DFT results

Fr2TeCl6 in Fm-3m, #225, ε_biax = +0.8% in the (110) plane; DFT (r2SCAN); V/N: 34 Å^3/atom
Hf2AlO in P6_3/mmc, #194; DFT (r2SCAN); V/N: 15 Å^3/atom
Y6WO12 in R-3, #148, +2% [0001] uniaxial strain; hybrid DFT (HSE06); V/N: 14 Å^3/atom; vs experiment: unstrained Y6WO12 (R-3): volume = 13.48 Å³/atom (diffraction)
BaPbTa2O6 in P4/mmm, #123; r2SCAN+rVV10; V/N: 13 Å^3/atom
TaTiCo2 in Pmmm, Pmmm order; SevenNet-0 (machine-learned potential); V/N: 14 Å^3/atom
NiAgCu2 in P2/m, #10, ε_biax = +2% in the (100) plane; DFT (r2SCAN); V/N: 13 Å^3/atom
In5C3N in P6_3mc, #186, ε_biax = +0.75% in the (10-10) plane; vdW-DF2; V/N: 19 Å^3/atom
ordered Ga0.8Al0.2P in I-4m2, #119, external pressure of 1.5 GPa; GFN1-xTB (tight binding); V/N: 22 Å^3/atom